{"formula": "GeSi₉", "sg": "Cm, monoclinic", "case": "+1% [010] uniaxial strain", "xc": "Tersoff (force field)", "volume [Å³/atom]": 20.4}
{"formula": "Sn₃SeTe₂", "sg": "C2/m, monoclinic", "case": "-0.8% [010] uniaxial strain", "xc": "DFT (PBEsol)", "volume [Å³/atom]": 29.4}
{"formula": "Zr₃HfO₈", "sg": "P4̄m2, tetragonal", "case": "biaxial ε_∥ = +1.5%, (001) plane", "xc": "SevenNet-0 (machine-learned potential)", "volume [Å³/atom]": 11.9}
{"formula": "Sn₂Au₃Pd₃", "sg": "Pmm2, orthorhombic", "case": "under 8 GPa pressure", "xc": "DFT (PBEsol)", "volume [Å³/atom]": 16.2}
{"formula": "spinel In₂ZnO₄", "sg": "Fd3̄m, cubic", "xc": "DFT (PBE)", "volume [Å³/atom]": 13.3}
{"formula": "GaInO₃", "sg": "R3̄, rhombohedral", "case": "biaxial ε_∥ = +0.5%, (0001) plane", "xc": "r2SCAN meta-GGA", "volume [Å³/atom]": 11.3, "experiment": "unstrained GaInO3 (P63/mmc): volume = 11.42 Å³/atom (diffraction)"}
{"formula": "TiSO5", "sg": "Pnma", "xc": "PET-OMAD-S+D3(BJ) (machine-learned potential)", "volume [Å³/atom]": 13.5, "experiment": "volume = 12.95 Å³/atom (298 K, diffraction)"}
{"formula": "V₂O₃", "sg": "R3̄m, rhombohedral", "case": "biaxial ε_∥ = -1.6%, (0001) plane", "xc": "PET-MAD-S 1.6 (machine-learned potential)", "volume [Å³/atom]": 18.4, "experiment": "unstrained V2O3 (R-3c): volume = 9.88 Å³/atom (diffraction)"}
{"formula": "GaIn₃Cu₄O₈", "sg": "P2/m, monoclinic", "xc": "DFT (PBEsol)", "volume [Å³/atom]": 13.0}
{"formula": "Ga₂NP", "sg": "P3m1, trigonal", "case": "P3m1 chemical order, 12% hetero-pairs", "xc": "PET-OMat-S (machine-learned potential)", "volume [Å³/atom]": 16.0}
{"formula": "Co₃Cu₅", "sg": "P6̄m2, hexagonal", "xc": "r2SCAN meta-GGA", "volume [Å³/atom]": 12.4}
{"formula": "TiO2-II", "sg": "Pbcn", "case": "-2.4% biaxial strain in the (010) plane", "xc": "PET-OMat-S (machine-learned potential)", "volume [Å³/atom]": 10.3, "experiment": "unstrained TiO2 (P42/mnm): volume = 10.38 Å³/atom (diffraction)"}